DFT results

magnesium silicon phosphide (MgSiP2) [Pna2_1], (010) face, 4.0 Å film by r2SCAN+rVV10 → ionization potential 6.15 eV
gallium telluride (GaTe) [R3m], free-standing 2D crystal, 1 layer by HSE06@PBE → ionization potential 5.66 eV [measured: GaTe (C2/m): ionisation energy = 4.95 eV]
zirconium disulfide (ZrS2), free-standing 2D crystal, under -0.75% of biaxial strain in its plane by DFT-PBEsol → ionization potential 6.32 eV
ordered W0.5Mo0.5O3 [Pmn2_1], free-standing 2D crystal, 2 layers by DFT-PBE → ionization potential 8.55 eV
w-aluminum nitride(10-10) surface, 13.5 Å film by r2SCAN+rVV10 → ionization potential 5.90 eV [measured: AlN (P63mc): ionisation energy = 9.5 eV (air-exposed epitaxial film, unchanged after sputter and anneal, synchrotron ARUPS)]
rutile tin dioxide(001) surface [P4_2/mnm], 8.1 Å film by HSE06@PBE → ionization potential 7.87 eV [measured: SnO2 (rutile, P42/mnm): ionisation energy = 8.5 eV]
BiSbSTe2 [Pm], (010) surface, 14.7 Å film by PBE0@PBE → ionization potential 5.45 eV
Ta2Mo2O11 [R-3m], free-standing 2D crystal, 2 layers by PBE+D3(BJ) → ionization potential 8.65 eV